Simulation summary

compound, symmetry, case, functional, remark, result, observed
AgCeAs2, "P4/nmm, No. 129", -, PBEsol+SOC, -, total magnetic moment per atom 0.07 μB/atom, "AgCeAs2 (orthorhombic ordered variant of HfCuSi2 type, Pbcm): saturation moment per atom 0.3 μB (single crystal, in a saturating field, 2 K, isothermal magnetisation)"
Cr2B, "I4/mcm, No. 140", "(1 0 1) slab, thickness t = 11.4 Å", DFT (PBEsol), -, specific surface energy 3.87 J m⁻², -
BaCa3Se4, P4/mmm, "(110) surface, 12.2 Å film", rev-vdW-DF2, -, EA 2.50 eV, -
HfTiMoSi6, P2, "neutral Si-on-Ti antisite, 36-atom cell", BEEF-vdW, -, density of states within about 0.4 eV of the Fermi energy 0.327 states/eV per atom, -
Ni2MgSb, "Fm-3m, No. 225", "(1 1 0) slab, thickness t = 4.3 Å", r²SCAN+rVV10, -, work function φ 3.77 eV, -
HgMnC4N4Se4, "P1, No. 1", "phosphorus substitutional on selenium (P_Se), 1 of 8 replaced", r²SCAN+rVV10, "doubtful: the run may have ended in a false, metastable or unconverged electronic or spin state", computed largest spacing between adjacent energy levels near the Fermi level 1.392 eV; computed gap between the highest occupied and lowest unoccupied levels 0.826 eV, -
Al3NiPt2Hf3, "P-62m, No. 189", -, hybrid DFT (HSE06), -, average volume per atom 16.8 Å³ per atom, -
Fe5Co3Pt8, Pm, "neutral Co-on-Fe antisite (site 4 of 5), 32-atom cell", HSEsol, -, density of states within about 0.4 eV of the Fermi energy 0.320 states/eV per atom; DOS spin polarization near E_F -30.93 %; net magnetic moment of the simulation cell (spin only) 50.74 Bohr magnetons; largest local spin magnetic moment μ_spin 3.565 Bohr magnetons, -
SnMgK2Te4, "I-42m, No. 121", "neutral potassium vacancy defect (Vac_K), 32-site supercell", MGGAC, -, largest local spin magnetic moment μ_spin 0.037 Bohr magnetons, -
VMgO3, "Cmcm, No. 63", "indium substitutional on vanadium (In_V), 1 of 6 replaced", r²SCAN+D3(BJ)-ATM, -, ΔE_sub 4.45 eV, -
SnCd3Pb4Se8, "Pm, No. 6", "neutral cadmium vacancy defect (Vac_Cd) (site 3 of 3), 32-site supercell", DFT (r2SCAN), -, "avg. 1NN radial relaxation around the defect (+ outward, − inward) 0.240 angstrom; maximum atomic displacement in the host lattice 0.451 angstrom", -
SnMnS4, "P2/m, No. 10", "ultrathin sheet, 1L nanosheet", r²SCAN+rVV10, -, total magnetic moment per atom 0.50 μB/atom, -